Simulation summary

[r²SCAN] NiAs-type SnAu: energy of formation = -0.1 eV/atom; vs measured: formation enthalpy -30.5 kJ/mol (hexagonal, 298 K)
[r2SCAN with spin-orbit coupling] La₁₀OSe₁₄ (No. 142), after r2SCAN+rVV10 structural relaxation: theoretical band gap = 1.8 eV
[LDA] cubic zirconium dioxide (No. 225) (remark: without LO-TO splitting): top optical phonon = 581 cm-1; vs measured: ZrO2 (monoclinic, P21/c): highest zone-centre phonon 757 cm⁻¹ (highest Raman-active mode, Raman spectroscopy)
[vdW-DF2] Zn₂MoO₇Te (No. 4): lattice constant a = 5.280 Å, lattice constant b = 8.823 Å, lattice constant c = 7.496 Å, cell angle β = 100.21 degrees
[optB86b-vdW] zinc-blende ZnS (No. 216): isotropic shear modulus = 32.9 GPa, isotropic Young's modulus = 86.1 GPa, isotropic Poisson's ratio = 0.306, elastic constant C11 = 100 GPa, elastic constant C12 = 60.9 GPa, elastic constant C13 = 60.9 GPa; vs measured: shear modulus 31.5 GPa (sphalerite, 298 K), Young's modulus 74.5 GPa (zinc blende), Poisson's ratio 0.29 (sphalerite, CVD material), C11 107.9 GPa (cubic, single crystal, 298 K), C12 62.7 GPa (zinc blende)
[AM05] 1T-HfTe2 (P-3m1): lattice constant a = 3.877 Å, lattice constant c = 6.884 Å; vs measured: a = 3.949, c = 6.651 Å (octahedral coordination)
[rev-vdW-DF2] ZnNa₂Ge₂Se₆ (No. 140): lattice constant a = 7.785 Å, lattice constant c = 18.869 Å; vs measured: a = 7.757, c = 18.734 Å (293 K, diffraction)
[vdW-DF3-opt2] Ta₂Tl₄S₁₁ (No. 2): energy of formation = -0.6 eV/atom
[rVV10] perovskite potassium zinc fluoride: bulk modulus = 78 GPa; vs measured: bulk modulus 79.97 GPa (perovskite, 295 K, adiabatic, ultrasonic pulse)
[r2SCAN, corrected for spin-orbit coupling] NaSb (P21/c): theoretical band gap = 0.7 eV; vs measured: band gap 0.82 eV
[BEEF-vdW] LiF (lithium fluoride): longitudinal speed of sound = 7.04 km/s, transverse speed of sound = 4.26 km/s, Debye temperature = 677 K; vs measured: longitudinal speed of sound 7.154 km/s (rock salt, 298 K, adiabatic, Hill average from single-crystal constants, ultrasonic pulse), transverse speed of sound 4.31 km/s, Debye temperature 740 K (value at 0 K)
[r2SCAN+D4] Fe₂(SeO₃)₃ (ferric selenite) (No. 176): lattice constant a = 7.838 Å, lattice constant c = 7.330 Å; vs measured: a = 7.872, c = 7.326 Å (single crystal, single-crystal X-ray diffraction)